First-principles data

SevenNet-l3i5 (machine-learned potential) predicts that Pb2ZrTiO6 [Amm2] (+1% uniaxial strain along [100]) has a cell volume per atom of 14 Å^3/atom.

PBE+D3(BJ) predicts that trigonal Pd2HfTe4Se2 [P3m1, #156] ((0001) in-plane biaxial strain of +1.6%) has a density of states within about 0.2 eV of the Fermi energy of 0.477 states/eV per atom, a strain energy of 4.201 meV/atom and an avg. in-plane stress (+ = tension) of 1.689 GPa.

PBE predicts that rock-salt VC [Fm-3m] has a cell volume per atom of 9 Å^3/atom. When it is measured, the volume is 9.14 Å³/atom (diffraction).

PBEsol predicts that In4P2AsSb [P-4m2] (at 8 GPa) has a cell volume per atom of 25 Å^3/atom.

rigid-ion Morse (force field) predicts that orthorhombic TiSiO4 [Cmmm, #65] ((010) in-plane biaxial strain of -1.6%) has a strain energy of 10.29 meV/atom and an avg. in-plane stress (+ = tension) of -11.33 GPa.

LAK predicts that Ga3AsSb2 [I-4m2] (-1.5% biaxial strain in the (001) plane) has a cell volume per atom of 28 Å^3/atom.

r2SCAN+rVV10 predicts that Pb2Si4C3Ge3 [P3m1] has a density of states within about 0.4 eV of the Fermi energy of 0.184 states/eV per atom.

PBEsol predicts that tetragonal VInBa2O6 [P4/mmm, #123] (using the Ba2InNbO6 cell parameters) has a density of states within about 0.2 eV of the Fermi energy of 0.105 states/eV per atom.

PBEsol predicts that tetragonal PbMgO2 [P4/nmm, #129] has a harmonic average of the effective mass of holes over crystal directions of 1.035 m_e.

PBE gives MgRh2Sn [Fm-3m] a calculated bandgap energy of 0.0 eV.

GFN1-xTB (tight binding) predicts that hexagonal ordered Sn0.5Ge0.5 [P6_3mc, #186] has a cell volume per atom of 28 Å^3/atom.

PBEsol predicts that AlN [Fm-3m] (remark: doubtful) has an energy difference ΔE with respect to the wurtzite phase of 92.79 meV/atom.

PBEsol gives Sc4Al3N7 [C2/m] a harmonic average of the effective mass of holes over crystal directions of 0.436 m_e.

SevenNet-l3i5+D3(BJ) (machine-learned potential) predicts that trigonal TiSnS4 [P-3m1, #164] has a compression modulus of 48 GPa.

r2SCAN gives rhombohedral Zr6CN3 [R3, #146] ([0001] axis strained uniaxially by +1.5%) a cell volume per atom of 15 Å^3/atom.

LDA predicts that In3AlN4 [P3m1] (remark: doubtful: the gap is so narrow that the bands may be inverted) has a me* of 0.05 m_e.

SCAN predicts that orthorhombic CrVO4 [Cmcm] (remark: not the ground state; doubtful) has a me* of 1.09 m_e.

HSE06@PBE gives HfGeSi2O8 [I-4m2] a calculated bandgap energy of 2.9 eV.

PBEsol gives rhombohedral PdFe [R-3m, #166] ((0001) in-plane biaxial strain of -1%) a cell volume per atom of 13 Å^3/atom.

PBEsol gives rhombohedral AlGaO3 [R-3c, #167] (remark: without LO-TO splitting) a maximum zone-center phonon frequency (no LO-TO splitting) of 711 cm-1.

SevenNet-0 (machine-learned potential) predicts that triclinic MgGe2O5 [P-1, #2] has a formation energy from the elements of -2.0 eV per atom.

PBE predicts that monoclinic ordered TiSi0.5Ge0.5 [P2/m, #10] (-3.6% strain along [100], no Poisson relaxation) has an average distance from each atom to its closest neighbor of 2.604 Å, a distance from silicon to the closest atom in its first coordination shell of 2.586 Å and a d_max from Si to its first coordination shell of 2.880 Å.

MACE-MPA-0+D3(BJ) (machine-learned potential) gives Al2TeO6 [P-421m] a compression modulus of 197 GPa.

revPBE gives Nb2CN [P4/mmm] (remark: doubtful: it includes the strain energy of another functional's geometry) a ΔE relative to the P4/nmm configuration of -0.050 meV/atom.